DFT results

When full-Heusler YPd2Sn is calculated with MACE-MPA-0 (machine-learned potential), the volume is 19.8 A^3/atom. When it is measured, the volume is 18.81 Å³/atom (diffraction). When chalcopyrite AgTlSe2 is calculated with WC, the volume is 29.3 A^3/atom. Measurements on AgTlSe2 (P-31m) find a volume of 28.01 Å³/atom (diffraction). When orthorhombic ordered In0.2Al0.4Ga0.4As in Imm2 is calculated with HSE06 hybrid DFT, the volume is 23.9 A^3/atom. We ran rVV10 on rhombohedral ZrSe2 (zirconium diselenide) in R-3m and found that its volume is 26.4 A^3/atom. When rhombohedral CsLi2As in R-3m is calculated with vdW-DF2, the volume is 29.1 A^3/atom. We ran HSE06 hybrid DFT on Zr8CoNi3 in P422 and found that its volume is 18.2 A^3/atom. We ran vdW-DF3-opt2 on chalcopyrite magnesium silicon arsenide and found that its volume is 23.8 A^3/atom. When TiNb2WN4 in Pmm2 is calculated with rev-vdW-DF2, the volume is 10.2 A^3/atom. When calcium titanate-type magnesium aluminate is calculated with rigid-ion Morse (force field), the volume is 8.5 A^3/atom. When MgAl2O4 (Fd-3m) is measured, the volume is 9.45 Å³/atom (diffraction). When orthorhombic silicon disulfide is calculated with r2SCAN+D3(BJ), the volume is 24.1 A^3/atom. Measurements on SiS2 (Ibam) find a volume of 24.96 Å³/atom (diffraction). We ran mBEEF on tetragonal Ba2CaRuS6 in I4/m and found that its volume is 24.4 A^3/atom. We ran r2SCAN meta-GGA on monoclinic ordered Ti2Si0.5Sn0.5 in C2/m and found that its volume is 16.8 A^3/atom.